At the SevenNet-0 (machine-learned potential) level, magnetite (Fe$_{3}$O$_{4}$) (space group Fd$\bar{3}$m) (+0.8% biaxial strain parallel to (001)) shows a cell volume per atom of 11.3 Å^3/atom. As measured, unstrained Fe3O4 (Fd-3m) has a volume of 10.49 Å³/atom (diffraction).